Simulation summary

DD-RSH-CAM predicts that MgZn₃Te₄ (magnesium zinc telluride) (space group P4̄3m, #215) ((110)-plane biaxial strain: -3%) has a calculated minimum direct energy gap of 2.623 eV. In experiments on unstrained MgZn3Te4 (alloy, F-43m), the band gap is 2.4 eV (UV-vis-NIR transmittance). DFT (r2SCAN) gives ScInS₂ (scandium indium sulfide) (space group R3̄m, #166) a conduction-band effective mass of 0.87 m0. PET-OMat-S (machine-learned potential) predicts that MgYSn₂ intermetallic (space group P4/mmm, #123) (+0.75% [001]/[110] shear strain) has a lowest Γ-point phonon frequency excluding acoustic modes (imaginary reported as negative) of 81.26 cm⁻¹. DFT (r2SCAN) predicts that SrSnHgO₂Br₂ (space group Cm, #8) has a volume of 23 Å^3/atom. PET-MAD-S 1.6 (machine-learned potential) gives AgAu₅Sn₂ intermetallic (space group I4/mmm, #139) a formation energy per atom of 0.0 eV per atom. DFT (PBEsol) predicts that MgZr₂Sn intermetallic (space group P4/mmm, #123) has a volume of 21 Å^3/atom. mBJ predicts that In5P4Sb (space group I-4) has a calculated minimum direct energy gap of 1.184 eV. SOGGA predicts that YGaCO (space group R-3m) has a calculated E_gap of 0.9 eV. MS-B86bl predicts that Zr2VC3 (space group Immm) has a volume of 12 Å^3/atom. SCAN gives In₄N₃P (space group I4̄2m, #121) (remark: doubtful: it includes the strain energy of another functional's geometry) a formation energy per atom of -0.1 eV per atom. DFT-LDA gives SrNiRuSiGe (space group C222₁, #20) an electronic density of states near the Fermi level (within about 0.4 eV) of 0.460 states/eV per atom. SOGGA gives Zn₂ScSn intermetallic (space group P4/mmm, #123) a lowest Γ-point phonon frequency excluding acoustic modes (imaginary reported as negative) of 100.4 cm⁻¹. DFT (PBEsol) gives Ca₄S₃Se (space group P4/mmm, #123) (external pressure of 0.5 GPa) a static dielectric constant ε_0 of 12. r2SCAN+D3(BJ)-ATM predicts that TaNbO₂I₆ (space group Cm, #8) (remark: doubtful: it includes the strain energy of another functional's geometry) has a formation energy per atom of -1.4 eV per atom. GFN1-xTB (tight binding) gives BeAg₂I₄ (beryllium silver iodide) (space group I4̄2m, #121) an elastic constant C13 of 14.81 GPa, an elastic constant C33 of 30.45 GPa, an elastic constant C44 of 9.24 GPa, a Poisson's ratio (Voigt–Reuss–Hill average) of 0.314, an aggregate compressional wave velocity V_P of 2.250 km s⁻¹ and a shear sound speed (polycrystalline) of 1.171 km s⁻¹. OFR2 gives FeB2 (space group P6/mmm) a net magnetic moment μ of 0.2 Bohr magnetons per atom.